Within DFT-PBE, orthorhombic lanthanum aluminum oxide (LaAlO3) [#74] is found to have a mass per unit volume of 6.374 g/cm3, a mean nearest-neighbor separation of 2.030 Å, a cell length a of 5.396 Å, a lattice constant b of 7.622 Å, a unit-cell edge length c of 5.419 Å and a ⟨d⟩ from the Al site to its 6 NNs of 1.922 Å. As measured, LaAlO3 (rhombohedral perovskite, R-3c) has a density of 6.51 g/cm³. cubic CuNi [#221] was studied in DFT-PBE, where its mass per unit volume equals 8.869 g/cm3, its mean nearest-neighbor separation equals 2.459 Å, its cell length a equals 2.839 Å and its ⟨d⟩ from the Cu site to its 8 NNs equals 2.459 Å. beta-quartz germanium oxide was studied in DFT-PBE, where its E_form equals -1.56 eV per atom. In experiments on GeO2 (phase not stated), the formation enthalpy is -580 kJ/mol (298 K). Within DFT-PBEsol, tetragonal AlLuN2 [#123] (on the lattice of ScAlN2) is found to have a B0 of 328 GPa. Within PET-MAD-S 1.6 (machine-learned potential), monoclinic Hf2S3O [#4] (-1.2% biaxial strain in the (001) plane) is found to have a cell volume per atom of 18.5 Å³/atom. orthorhombic chromium orthoniobate (CrNbO4) [#65] (on the lattice of TiNbO4) was studied in DFT-PBE, where its N(E) within ~0.2 eV of EF equals 0.201 states/eV per atom, its spin polarization P close to the Fermi level equals 86.53 % and its maximum site-projected spin moment equals 2.326 μ_B. Within GLLB-SC, trigonal SnSi7C8 [#156] is found to have a CBM effective mass of 0.41 m0. Within DFT-PBE, InAl3O6 [R-3] is found to have a CBM effective mass of 0.35 m0. Within SevenNet-l3i5 (machine-learned potential), hexagonal AgCaAs [#194] is found to have an E_form of -0.75 eV per atom. Within DFT-PBEsol, YLuSi2O7 [C2] (+1% uniaxial strain along [001]) is found to have a CBM effective mass of 0.48 m0. Within PET-MAD-S 1.6 (machine-learned potential), a two-dimensional structure of HfSSe (+1% biaxial strain in its plane) is found to have a wavenumber of the lowest-lying optical phonon at the Brillouin zone centre (negative if imaginary) of 115.2 cm⁻¹. rhombohedral TaLaBa2O6 [#148] (-0.75% uniaxial strain along [0001]) was studied in HSE06@PBE, where its theoretical electronic band gap equals 5.31 eV. orthorhombic Ti2ZrHfO8 [#21] (+1.5% biaxial strain in the (001) plane) was studied in DFT-PBE, where its cell volume per atom equals 13.2 Å³/atom. Within DFT-HSE06, rock-salt CsCl [Fm-3m] is found to have a theoretical electronic band gap of 6.31 eV. In experiments on CsCl (Pm-3m), the band gap is 8.3 eV. Within RPBE, tetragonal Al2PtCo [#123] (+2% biaxial strain in the (001) plane, other dimensions held) is found to have a N(E) within ~0.2 eV of EF of 0.322 states/eV per atom, an average vF of 6.984 10⁵ m/s, a spin polarization P close to the Fermi level of 28.84 % and a maximum site-projected spin moment of 0.792 μ_B. Within DFT-PBEsol, monoclinic NiFeW4B4 [#12] is found to have a minimum distance from Ni to its nearest neighbors of 2.084 Å and a maximum first-shell bond length around nickel of 2.084 Å. HfZrS2TeSe [Pm] (-3.6% biaxial strain in the (001) plane, other dimensions held) was studied in PBE+D3(BJ), where its E_strain equals 26.20 meV atom⁻¹ and its avg. in-plane stress (+ = tension) equals -4.907 GPa. A sheet of GeInSbTe4 was studied in HSE06@PBE (remark: doubtful), where its electron affinity χ equals 4.69 eV. PtPdSi2 [Pmn21] (+0.8% uniaxial strain along [100]) was studied in PET-MAD-S 1.6 (machine-learned potential), where its E_strain equals 0.342 meV atom⁻¹ and its axial stress under uniaxial loading (tensile positive) equals 0.921 GPa. rhombohedral SnCaS2 [#166] was studied in DFT-PBEsol, where its wavenumber of the lowest-lying optical phonon at the Brillouin zone centre (negative if imaginary) equals 80.54 cm⁻¹. Within mBJ, Ba2ZrSnO6 [Fm-3m] is found to have a CBM effective mass of 0.44 m0. Within HSE03, Ba2ZrTiO6 [Fm-3m] (+2% biaxial strain in the (001) plane, other dimensions held) is found to have a theoretical smallest direct gap of 3.501 eV. CdCl2-type nickel dichloride (-1.5% biaxial strain in the (0001) plane) was studied in MACE-MPA-0+D3(BJ) (machine-learned potential), where its cell volume per atom equals 20.3 Å³/atom. When unstrained NiCl2 (R-3m) is measured, the volume is 20.31 Å³/atom (diffraction). Within PET-OMAD-S (machine-learned potential), orthorhombic Cu2CsBr3 [#63] (+1% uniaxial strain along [010]) is found to have a cell volume per atom of 28.0 Å³/atom. Experiment gives unstrained Cu2CsBr3 (Cmcm) a volume of 29.52 Å³/atom (diffraction). Within DFT-PBEsol, a two-dimensional structure of SnGeBi4Te8 (-1% uniaxial strain along a shortest lattice vector) is found to have an in-plane transverse strain of 0.240 %. hexagonal molybdenum monophosphide (-3% biaxial strain in the (10-10) plane, other dimensions held) was studied in DFT-PBE, where its wavenumber of the lowest-lying optical phonon at the Brillouin zone centre (negative if imaginary) equals 436.9 cm⁻¹. In2AlP3 [P3m1] was studied in DFT-PBEsol, where its harmonic mean of the directional hole effective masses equals 0.204 m0, its modulus of rigidity (Hill average) equals 35.83 GPa, its Young's modulus (Voigt–Reuss–Hill average) equals 92.28 GPa, its elastic stiffness constant C11 equals 127.0 GPa and its elastic stiffness constant C12 equals 48.50 GPa. Within DFT-r2SCAN, CuAu-ordered CuInS2 [P-4m2] is found to have a B0 of 74 GPa. In the lab, CuInS2 (I-42d) shows a bulk modulus of 75 GPa. Within DFT-PBE, TiAl [P-6m2] (-2% biaxial strain in the (0001) plane) is found to have a cell volume per atom of 16.2 Å³/atom. Within DFT-r2SCAN, HfTi3O8 [Immm] (remark: doubtful: it includes the strain energy of another functional's geometry) is found to have an E − E(Cmmm ordering) of 1.678 meV atom⁻¹. tetragonal PbTiSr2O6 [#123] (on the lattice of Ba2TiPbO6) was studied in DFT-PBEsol, where its mean nearest-neighbor separation equals 2.181 Å and its ⟨d⟩ from the Sr site to its 12 NNs equals 2.918 Å. Within TPSS, a two-dimensional structure of MoWO6 (+1.6% biaxial strain in its plane) (remark: doubtful) is found to have an electron affinity χ of 8.68 eV.